With PBEsol, we obtain for tetragonal MgS₂Zr (P4/mmm, tetragonal) an atomic volume of 17.4 Å^3/atom.
With r²SCAN, we obtain for hexagonal AlIn₂Pt₃ (P6/mmm, hexagonal) an atomic volume of 19.6 Å^3/atom.
Calculations on tetragonal Be₂Si₂Th (I4/mmm, tetragonal) with r²SCAN+rVV10 yield an atomic volume of 15.6 Å^3/atom.
Calculations on rhombohedral Na₃S₃SeTa (R3m, rhombohedral) with r²SCAN yield an atomic volume of 23.8 Å^3/atom.
Calculations on rhombohedral AsO₆ScSr₂ (R3̄, rhombohedral) with PBEsol yield an atomic volume of 11.8 Å^3/atom.
Calculations on Ca3NiN (Cmcm) with r²SCAN yield an atomic volume of 21.0 Å^3/atom.
With r²SCAN, we obtain for monoclinic GeLaNaSe₄ (P2₁, monoclinic) an atomic volume of 29.4 Å^3/atom.
With r²SCAN, we obtain for rock-salt HNa an atomic volume of 13.8 Å^3/atom. As measured, it has a volume of 14.53 Å³/atom (diffraction).
With r²SCAN+rVV10, we obtain for monoclinic Bi₂C₄O₆ (C2/m, monoclinic) an atomic volume of 13.5 Å^3/atom.
Calculations on YRu2SiC (Cmcm) with r²SCAN yield an atomic volume of 14.9 Å^3/atom.
With r²SCAN, we obtain for orthorhombic B₂BeC₂ (Pmmn, orthorhombic) an atomic volume of 7.8 Å^3/atom.
Calculations on monoclinic NbO₁₅P₅ (C2, monoclinic) with r²SCAN yield an atomic volume of 13.8 Å^3/atom.
With r²SCAN+rVV10, we obtain for hexagonal Bi₃CaKMg₃ (P6̄, hexagonal) an atomic volume of 36.2 Å^3/atom.
With r²SCAN+rVV10, we obtain for tetragonal AlSiTc (P4/nmm, tetragonal) an atomic volume of 13.3 Å^3/atom.
With r²SCAN+rVV10, we obtain for Bi2SiTe4 (R-3m) an atomic volume of 31.8 Å^3/atom.
Calculations on tetragonal Cl₂I₂MgTl₂ (I4/mmm, tetragonal) with r²SCAN+rVV10 yield an atomic volume of 31.0 Å^3/atom.